Crystal  Symmetry  Case  Theory  Remark  Total magnetic moment per atom [μB per atom]  experimental value
FeNiB2  Amm2, no. 38  -  DFT (LDA)  -  0.17  -
KRhF6  R-3, no. 148  (10-10) biaxial strain, ε = -2%  DFT-HSE06  -  0.25  -
CrTi2Te4  C2/m, no. 12  moments aligned in the same direction  DFT-HSE06  -  0.27  -
Mn3Pt  P-4m2  +1.6% uniaxial strain along [100], other dimensions held  DFT-PBEsol  -  0.00  -
EuNi4Sb2  P42/mnm, no. 136  -  DFT-PBEsol  -  0.97  -
Rh2CoPb  I4/mmm  -  DFT (LDA)  -  0.53  -
Fe3Al  I4/mmm, no. 139  (001) biaxial strain, ε = -2%  OFR2  -  1.53  unstrained Fe3Al (Fm-3m): saturation moment per atom = 1.3 μB
Sr2La2NiW2O12  R-3m, no. 166  pressure: 10 GPa  DFT-HSE06  -  0.11  Sr2La2NiW2O12 (R-3) at ambient pressure: saturation moment per atom = 0.1016 μB (powder, 2 K, SQUID saturation magnetization)
EuFCl  P4/nmm, no. 129  -  DFT-PBEsol  -  2.33  -
FeCoIn  P63/mmc  -  LDA (VWN)  -  1.11  -
K2BaMnV2O8  P-3m1, no. 164  (11-20) biaxial strain, ε = -1%  mBJ  -  0.36  -
Gd2C  R-3m, no. 166  -3% strain applied along the [0001] axis  DFT-r2SCAN  -  5.25  unstrained Gd2C (anti-CdCl2-type layered rhombohedral, R-3m): saturation moment per atom = 5.2 μB (single crystal, 2 K, vibrating sample magnetometry)
Ag2CuF4  Cmce, no. 64  (001) biaxial strain, ε = +1%  DFT-r2SCAN  -  0.14  -
MnCu4S5  I-4, no. 82  (001) biaxial strain, ε = -2%  DFT-PBEsol  doubtful: the smearing may have much effect on the result  0.10  -
Co5Cu7  Cmmm, no. 65  -  HSE12s  -  0.89  -
Gd2Ni8SnGe  Immm, no. 71  -  DFT-PBEsol  -  1.18  -
Ru4CoAu4  I4/mmm, no. 139  (100) biaxial strain, ε = -2.4%  DFT-HSE06  -  0.83  -
Mg4NiRhCo2Sb4  I222  -  DFT-PBEsol  -  0.14  -
PtCuNi  P3m1, no. 156  -  DFT-HSE06  doubtful  0.43  -
Mn4Fe2GaGe  Pmmm, no. 47  -  DFT-PBEsol  -  1.42  -
MoCo2Al  Fm-3m, no. 225  -  DFT-r2SCAN  -  0.75  -
AmCl3  P63/m  -  DFT-r2SCAN  -  1.50  -
FeWO4Cl  Pmmn, no. 59  ↑↑↓↓ spin order  rMS-RPBEl  -  0.00  -
SrRuCoO6  P-31m  -  EV93  -  0.20  -
SrVNiAs2  I-4m2, no. 119  -  PBEsol+SOC  -  0.20  -
V2MoSe4Te2  P-6m2, no. 187  -  mBEEF  -  0.23  -
Ti3Co5Al4  Pmm2, no. 25  -  DFT-PBEsol  -  0.07  -
α-Fe  -  -1.6% strain applied along the [111] axis  TPSS  -  2.22  unstrained Fe (Im-3m): saturation moment per atom = 2.22 μB (ground state)
RuCo3Ni3  R3m, no. 160  (0001) biaxial strain, ε = +0.75%  DFT-PBEsol  -  0.88  -
BaGd2Se3  P-3m1  -  DFT-r2SCAN  not the ground state  2.37  -
HfReIr2Co2Al2  P-4m2, no. 115  -  SOGGA  -  0.09  -
MnIrCoSn  F-43m, no. 216  -  DFT-PBEsol  -  1.25  -